DFT results

RuSi26C27 in F-43m, #216
functional: r2SCAN
magnetization M: 0.00 Bohr magnetons per atom

Ca2PCl in R-3m
functional: r2SCAN
V/N: 25.4 Å³/atom

CuGa2AsTe2 in I-4m2, #119
functional: r2SCAN
ρ: 5.73 g/cm³
formation energy ΔEcp relative to the most competing phases: 17 meV/atom
E_coh per atom: 3.19 eV atom⁻¹

Ba3Mo2O9 in R-3c, #167
functional: r²SCAN, with faces that a learned potential relaxed and DFT didn't
E_form of a 5 nm particle from MLFF-relaxed slabs not re-relaxed in DFT: -2.711 eV atom⁻¹

Te2Se in P6_3mc, #186
functional: rev-vdW-DF2
magnetization M: 0.00 Bohr magnetons per atom

Ca4MgFe8O17 in P1, #1
functional: r²SCAN+U+rVV10
remark: the magnetic order is undecided
magnetization M: 0.33 Bohr magnetons per atom

Ti5Ir3 in P4/mmm, #123
functional: r2SCAN
G: 76 GPa
E: 202 GPa

IrZn in Pm-3m
functional: r2SCAN
magnetization M: 0.00 Bohr magnetons per atom

Bi6SbO12 in R-3, #148
functional: r2SCAN
magnetization M: 0.00 Bohr magnetons per atom

ω-WB2
functional: PBEsol
magnetization M: 0.00 Bohr magnetons per atom

CePt2In2 in P21/m
functional: r²SCAN+rVV10
ρ: 12.14 g/cm³
formation energy ΔEcp relative to the most competing phases: -15 meV/atom
E_coh per atom: 5.27 eV atom⁻¹
density of states at the Fermi level: 0.71 per eV per atom

(11-23) Cs3Tb2Br9 surface in R-3c, #167
functional: r²SCAN+rVV10
surface formation energy: 0.21 J m⁻²

SrSiF6 in R-3m, #166
functional: an estimate of Ce³⁺'s light (r²SCAN+U ΔSCF and a learned potential's force constants, scaled to measurement)
est. Ce(III) 5d-to-4f transition energy in emission: 4.93 eV

NiVTe2 in P-3m1, #164
functional: r²SCAN+rVV10
V/N: 20.9 Å³/atom

Sr6CaSn(BO3)6 in R-3, #148
functional: r2SCAN
magnetization M: 0.00 Bohr magnetons per atom

DyCu4Ga8 in I4/mmm, #139
functional: r²SCAN, harmonic
frequency of the lowest-lying optic mode at the Brillouin-zone centre (r²SCAN, imaginary taken as negative): 56 1/cm
r2SCAN maximum zone-center phonon frequency without the nonanalytic correction: 239 1/cm
lowest cell-doubling phonon frequency (r2SCAN, negative if imaginary): 44 1/cm
r²SCAN minimum phonon frequency (negative if imaginary, otherwise set to 0): 0 1/cm
upper limit of the r2SCAN phonon spectrum: 259 1/cm
phonon DOS centroid (r2SCAN): 131 1/cm

Sc4AgIn3 in Im-3m, #229
functional: r2SCAN
calculated bandgap: 0.00 eV

C4N5S3 in P2_1/c, #14
functional: r²SCAN+rVV10
calculated bandgap: 0.41 eV

NaAg3O2 in Ibam, #72
functional: r2SCAN
V/N: 15.8 Å³/atom
lab value: volume = 16.00 Å³/atom (diffraction)

Ni2ZrSn in Fm-3m
functional: r2SCAN
ΔHf: -0.49 eV atom⁻¹

Ca2AsBr in R-3m
functional: HSE06
calculated lowest direct bandgap: 2.26 eV
calculated SOC-corrected band gap: 2.11 eV

(11-21) MgZn4O5 surface in P3m1, #156
functional: r²SCAN+rVV10
remark: may be polar
surface formation energy: 1.54 J m⁻²

LaSeF in P6_3/mmc, #194
functional: r2SCAN
bulk modulus B0: 85 GPa

(210) SnS2 surface in Fd-3m, #227
functional: r2SCAN
surface formation energy: 0.37 J m⁻²